First-principles data

We ran optB86b-vdW on indium aluminum antimonide (InAl<sub>4</sub>Sb<sub>5</sub>) (I-4m2) ((001)-plane biaxial strain: -2.4%) and found that its calculated smallest direct gap is 1.056 eV.

When magnesium lead sulfide (Mg<sub>2</sub>PbS<sub>3</sub>) (P-3m1) ((0001)-plane biaxial strain: +1%) is calculated with HSE, the calculated smallest direct gap is 2.490 eV.

We ran HSE on barium calcium gallium oxide (BaCaGa<sub>4</sub>O<sub>8</sub>) (Imm2) (under an applied pressure of 20 GPa) and found that its calculated smallest direct gap is 5.306 eV.

We ran WC on potassium copper sulfide (KCuS) (P-6m2) and found that its calculated smallest direct gap is 0.465 eV.

We ran LDA on cubic hafnium(IV) nitride (I-43d) ([110] axis strained uniaxially by +3%) and found that its calculated smallest direct gap is 0.892 eV. When unstrained Hf3N4 (I-43d) is measured, the band gap is 2.05 eV (soft X-ray absorption and emission spectroscopy).

We ran B1WC on Sc2MoO6 (I-42m) and found that its calculated smallest direct gap is 4.799 eV.

We ran rVV10 on P2S3 (P21/c) and found that its calculated smallest direct gap is 2.137 eV.

When LiAcPH (P4/nmm) is calculated with HSE, the calculated smallest direct gap is 1.265 eV.

When potassium lithium palladium chloride (KLiPdCl<sub>6</sub>) (P312) is calculated with HSE, the calculated smallest direct gap is 2.758 eV.

We ran HSE on Cs<sub>5</sub>H<sub>3</sub>F<sub>2</sub> (C2/m) and found that its calculated smallest direct gap is 3.890 eV.

When TiO2 (Pna21) is calculated with HSE, the calculated smallest direct gap is 4.965 eV. As measured, TiO2 (anatase, I41/amd) has a smallest direct gap of 3.98 eV (experiment quoted from earlier work).

When Sr<sub>3</sub>AsSb (Pmmn) is calculated with HSE, the calculated smallest direct gap is 1.453 eV.

We ran HSE on Ga<sub>3</sub>PAsSb (P3m1) (remark: doubtful) and found that its calculated smallest direct gap is 0.346 eV.

We ran HSE on tin zinc sulfide (SnZn<sub>4</sub>S<sub>5</sub>) (Imm2) (constrained to the SnZn<sub>4</sub>Se<sub>5</sub> lattice) (remark: doubtful: the cells may differ in a second way, such as a distortion that only some of them made, so their differences needn't come from the stated change) and found that its calculated smallest direct gap is 2.629 eV.

When MgCd3Zn2Se6 (P3m1) (+2.4% biaxial strain in the (11-20) plane, other dimensions held) is calculated with GGA-PBEsol, the calculated smallest direct gap is 0.594 eV.

When Sr<sub>2</sub>MgWO<sub>6</sub> (strontium magnesium tungstate) (P-1) is calculated with WC, the calculated smallest direct gap is 3.072 eV. Experiment gives Sr2MgWO6 (I4/m) a band gap of 3.6 eV (powder, diffuse reflectance).

When B<sub>2</sub>BrI<sub>5</sub> (Pm) (under an applied pressure of 6 GPa) is calculated with HSE06+D3, the calculated smallest direct gap is 2.837 eV.

We ran HSE06+D3(BJ) on ScSb3SeTe5 (R3m) and found that its calculated smallest direct gap is 0.474 eV and its hole mass (harmonic mean over directions) is 0.195 m_e.

When lithium rhodium selenide (LiRhSe<sub>2</sub>) (R-3m) is calculated with GGA-PBEsol, the calculated smallest direct gap is 0.662 eV.

We ran DD-RSH-CAM on BaSrAl4S4Se4 (C222) (at 4 GPa) and found that its calculated smallest direct gap is 4.970 eV.

When LuHOSe (P2<sub>1</sub>/m) is calculated with CAM-B3LYP, the calculated smallest direct gap is 6.619 eV.

We ran LDA on BiSCl (bismuth sulfochloride) (P3m1) and found that its calculated smallest direct gap is 1.446 eV. Measurements on BiSCl (Pnma) find a band gap of 1.9 eV (powder).

We ran PBEsol0 on KBrCl<sub>2</sub> (R-3m) (shear strain of +4.5% between the [1-100] and [0001] directions) and found that its calculated smallest direct gap is 4.841 eV, its energy relative to the unstrained cell is 0.100 meV/atom and its shear stress is 0.019 GPa.

When InBAl<sub>6</sub>N<sub>8</sub> (P3m1) is calculated with HISS, the calculated smallest direct gap is 3.048 eV.